Compound	Symmetry	Case	lab value	Functional	Remark	Volume [Å³/atom]
Sn4SSe3	P-1	-	-	r2SCAN+rVV10	doubtful: the k-mesh, or the interpolation on it, may be too coarse	26.3
ZrTiO4	P2/c, #13	biaxially strained by -1.2% in the (001) plane	-	PET-OMat-S (machine-learned potential)	-	13.1
tetra-auricupride (AuCu)	-	-	volume 14.39 Å³/atom (diffraction)	WC	-	14.3
NbW3Se8	Pmm2, #25	biaxially strained by -3% in the (010) plane	-	GFN1-xTB (tight binding)	-	17.6
K5PS4Cl2	Amm2	-	-	PET-OMAD-S (machine-learned potential)	-	30.0
w-BN	P63mc	at 2 GPa	BN (F-43m) at ambient pressure: volume 5.91 Å³/atom (diffraction)	DFT (PBE)	-	5.9
Cd3Ag3AsP2	P-6	-	-	DFT (PBEsol)	-	18.6
Mo4SSe3Te4	P3m1, #156	biaxially strained by -0.8% in the (0001) plane	-	DFT-LDA	-	21.5
LiAg3H4F8	R-3m, #166	external pressure of 3 GPa	-	DFT-LDA	-	11.0
HfTiVN3	I4mm, #107	biaxially strained by +0.5% in the (001) plane	-	MACE-MPA-0 (machine-learned potential)	-	10.3
CdHgZnTe3	P3m1, #156	-0.8% uniaxial strain parallel to [11-20]	-	Stillinger-Weber (force field)	-	31.8
Tb3FeAlS7	P63, #173	-	-	DFT (PBE)	-	20.6
YTaO4	P-4m2, #115	-	YTaO4 (P2/c): volume 12.21 Å³/atom (diffraction)	DFT (PBE)	-	11.6
gray tin (Sn)	-	-	volume 34.19 Å³/atom (diffraction)	MACE-MPA-0 (machine-learned potential)	-	35.8
NdTbCo2O6	Pmc21, #26	-	-	PBE+U	-	11.3
CoNiAl2	P4/mmm, #123	external pressure of 6 GPa	-	EAM (force field)	-	11.2
YMn3Nb3Ge6	P6mm	-1.6% biaxial strain in the (0001) plane	-	MACE-MPA-0 (machine-learned potential)	-	16.9
MgCd2ZnS4	P3m1, #156	-2.4% uniaxial strain parallel to [11-20]	-	PET-MAD-S 1.6 (machine-learned potential)	-	23.0
GaAlP2	F-43m, #216	-	-	DFT (PBE)	-	20.9
zincblende MgS	-	-	MgS (Fm-3m): volume 17.61 Å³/atom (diffraction)	SCAN	-	22.4
cubic BaZrO3	-	biaxially strained by -2% in the (111) plane	unstrained BaZrO3 (Pm-3m): volume 14.73 Å³/atom (diffraction)	rigid-ion Morse (force field)	-	14.4
orthorhombic perovskite BaTiO3	-	-	volume 12.87 Å³/atom (diffraction)	DFT (PBE)	-	13.7
Si5CGe4	Imm2, #44	biaxially strained by +1.5% in the (001) plane	-	DFT (PBEsol)	-	18.8
Os6Al2C	P4/mmm	-	-	DFT (PBEsol)	-	13.4
NbS2Cl2	C2/m, #12	-1.6% uniaxial strain parallel to [100]	unstrained NbS2Cl2 (C2/m): volume 21.75 Å³/atom (diffraction)	PBE+D3(BJ)	-	20.8
GeSi2N4	Pm, #6	-	-	DFT (PBEsol)	-	11.2
BaAgAs	P63/mmc	-	volume 27.32 Å³/atom (diffraction)	PBE+D3(BJ)	-	27.0
LaBiAl2O6	I-42m	-	-	MACE-MPA-0 (machine-learned potential)	-	11.2
Rb3Na2Br5	I4/mmm, #139	biaxially strained by +4.5% in the (001) plane	-	DFT (PBE)	-	40.6
BaSrRu2O6	Amm2, #38	-	-	DFT (PBE)	-	12.9
cubic SrTiO3	-	biaxially strained by +4.5% in the (001) plane	unstrained SrTiO3 (Pm-3m): volume 11.85 Å³/atom (diffraction)	DFT (PBE)	-	13.0
Nb3VC3Si	P3m1	-2% uniaxial strain along [1-100]	-	DFT (PBE)	-	12.0